GGA-PBE predicts that Li₂ZnTiO₄ in P6̄m2 has a cell volume per atom of 10.8 A^3/atom. LDA predicts that Cs₂Zn₃N₂Te in P6/mmm has a cell volume per atom of 27.8 A^3/atom. When TiZn3 (Pm-3m) is measured, the volume is 15.20 Å³/atom (diffraction). WC gives L12 TiZn₃ in Pm3̄m a cell volume per atom of 14.3 A^3/atom. SevenNet-l3i5 (machine-learned potential) gives TeGeO₄ in Cmmm a cell volume per atom of 12.1 A^3/atom. PET-OMAD-S+D3(BJ) (machine-learned potential) gives Y8O8STe3 in P4/mmm (at 2 GPa) a cell volume per atom of 17.0 A^3/atom. GGA-PBEsol predicts that Nb₃Mo₃Al₂ in R32 (+1% (0001) biaxial strain) has a cell volume per atom of 16.1 A^3/atom. GFN1-xTB (tight binding) predicts that InGa₂Al₃P₆ in Pm (+1.5% (010) biaxial strain) has a cell volume per atom of 22.8 A^3/atom. GGA-PBE gives Hg₃CdS₂Te₂ in P4/mmm (at p = 6 GPa) a cell volume per atom of 23.4 A^3/atom.